When B2 NiMn (Pm-3m) (+1% biaxial strain in the (001) plane) is calculated with OFR2, the net magnetic moment μ is 2.2 μB/atom. We ran DFT (r2SCAN) on Mg$_{2}$LuBiO$_{6}$ (R3) and found that its calculated E$_{gap}$ is 2.2 eV. We ran BEEF-vdW on TaZnIn$_{2}$ (P4/mmm) and found that its lowest optical phonon frequency at Γ (imaginary shown as negative) is 91.66 cm-1. When Al$_{6}$N$_{2}$P$_{3}$As (P3m1) is calculated with SCAN+rVV10, the cell volume per atom is 17 A^3/atom. We ran DFT (PBEsol) on AgHg2InSe2S2 (Pc) and found that its cell volume per atom is 26 A^3/atom. When TiAl$_{2}$Pt (P4/mmm) is calculated with r²SCAN-L, the N(E) within ~0.2 eV of E$_{F}$ is 0.508 states/eV per atom and the mean Fermi speed is 4.751 10⁵ m/s. When Nb$_{5}$Mo$_{3}$ (P4/mmm) is calculated with SOGGA, the calculated E$_{gap}$ is 0.0 eV. When beta-NaFeO2-type magnesium silicon nitride is calculated with AK13, the calculated E$_{gap}$ is 5.7 eV. When it is measured, the band gap is 5.6 eV (X-ray emission and absorption). We ran DFT (PBEsol) on Sc$_{2}$FeGa$_{4}$Sn$_{2}$ (I4/mmm) and found that its cell volume per atom is 19 A^3/atom. When Sb$_{4}$Ta$_{2}$O$_{11}$ (P$\bar{1}$) is calculated with GW (G0W0 from r²SCAN), the calculated E$_{gap}$ is 4.1 eV. When ilmenite CdSnO3 (R-3) (+2.4% uniaxial strain along [1-100], other dimensions held) is calculated with hybrid DFT (HSE06), the calculated E$_{gap}$ is 2.6 eV. Measurements on unstrained CdSnO3 (ilmenite, R-3) find a band gap of 3.07 eV. When BaNiPb$_{3}$ (I4mm) is calculated with DFT-LDA, the N(E) within ~0.2 eV of E$_{F}$ is 0.400 states/eV per atom. When Sr$_{2}$Zn$_{3}$Al (P$\bar{6}$m2) ((11$\bar{2}$0)-plane biaxial strain: -1%) is calculated with DFT (r2SCAN), the a-axis lattice constant is 4.515 Å, the unit-cell parameter c is 8.487 Å, the mass per unit volume is 4.380 g/cm^3, the mean nearest-neighbour distance is 2.842 Å, the shortest Zn–neighbor distance in the first coordination shell is 2.595 Å and the longest Zn–X distance (X = first-shell neighbor) is 2.628 Å. We ran DFT-LDA on Rb$_{2}$Ga$_{2}$PbSn (P4mm) and found that its refractive index at 589 nm is 3.154, its refractive index at 193 nm is 0.382 and its imaginary refractive index (193 nm) is 1.454. We ran mBEEF on TiWCo5Pt (Pmm2) and found that its N(E) within ~0.2 eV of E$_{F}$ is 0.758 states/eV per atom. We ran DFT (r2SCAN) on dihafnium sulfide (P6$_{3}$/mmc) (under uniaxial strain of -2.4% in the [1$\bar{1}$00] direction) and found that its average transverse strain is 0.673 %. When Ge$_{5}$Si$_{3}$ (P$\bar{4}$m2) is calculated with WC, the enthalpy of formation is 0.0 eV/atom. We ran hybrid DFT (HSE06) on CdGeMg$_{2}$O$_{4}$ (Pmm2) and found that its onset of the high-absorption region (α ≥ 10/μm) is 2.243 eV, its reflectance R at λ = 589 nm is 21.95 %, its refractive index at 589 nm is 2.689, its imaginary refractive index (589 nm) is 0.416, its refractive index at 193 nm is 2.096 and its imaginary refractive index (193 nm) is 0.612. When Mn$_{2}$Ga$_{2}$Si (P$\bar{3}$m1) (in the ferromagnetic phase) is calculated with mBEEF, the N(E) within ~0.4 eV of E$_{F}$ is 0.499 states/eV per atom, the spin polarization near the Fermi level is -20.95 % and the largest atomic spin magnetic moment is 2.384 μ_B. We ran PET-OMat-S (machine-learned potential) on GeSi$_{4}$C (Imm2) and found that its elastic-constant Debye temperature T$_{D}$ is 602.8 K. When La$_{2}$Cd$_{6}$SiGe (Amm2) is calculated with SG4 (remark: doubtful: it includes the strain energy of another functional's geometry), the enthalpy of formation is -0.4 eV/atom. We ran DFT-LDA on Pb2CdS2Se (C2/m) (remark: doubtful: it includes the strain energy of another functional's geometry) and found that its total energy with respect to the Imm2-ordered phase is -1.447 meV atom⁻¹. We ran vdW-DF2 on VCrO$_{2}$ (R$\bar{3}$m) (ferromagnetic alignment) and found that its calculated E$_{gap}$ is 0.0 eV. We ran DFT (PBEsol) on RbKSe$_{5}$ (Cm) and found that its electron effective mass is 0.31 m₀. We ran hybrid DFT (HSE06) on La3NbO7 (Cmcm) and found that its cell volume per atom is 15 A^3/atom. When it is measured, the volume is 15.01 Å³/atom (diffraction). When NbW2Al (I41/amd) is calculated with optB88-vdW, the N(E) within ~0.4 eV of E$_{F}$ is 0.855 states/eV per atom. We ran PET-OMAD-S (machine-learned potential) on Sc4BiTeSeS (P2/m) and found that its polycrystalline shear modulus in the Voigt-Reuss-Hill approximation is 42.31 GPa, its Hill-averaged Young's modulus is 106.5 GPa, its polycrystalline Poisson's ratio ν (Hill average) is 0.258, its polycrystalline longitudinal elastic wave velocity v$_{l}$ is 4.643 km/s, its S-wave velocity of the polycrystalline material is 2.651 km/s and its elastic-constant Debye temperature T$_{D}$ is 314.8 K. When Zr2SiGeO8 (Pmma) is calculated with DD-r²SCANH, the calculated smallest valence-to-conduction band gap at the same k-point is 3.932 eV. We ran PET-OMat-S+D3(BJ) (machine-learned potential) on C$_{10}$H$_{6}$N$_{2}$O$_{4}$ (P$\bar{1}$) (at a pressure of 1.5 GPa) (remark: without LO-TO splitting) and found that its highest-frequency Γ mode without LO–TO splitting is 3215 cm-1. When Hf$_{2}$TiIrO$_{8}$ (C2/m) (-4.5% equibiaxial strain in (001), other strain components zero) is calculated with DFT (PBEsol), the net magnetic moment μ is 0.1 μB/atom. When C$_{4}$H$_{12}$Br$_{4}$FeAs (F$\bar{4}$3m) (at a pressure of 1 GPa) is calculated with HSEsol, the net magnetic moment μ is 0.2 μB/atom. When RuAg$_{2}$CuO$_{4}$ (P2/m) (constrained to the FeAg$_{2}$CuO$_{4}$ lattice) is calculated with DFT (PBEsol), the calculated E$_{gap}$ is 0.0 eV.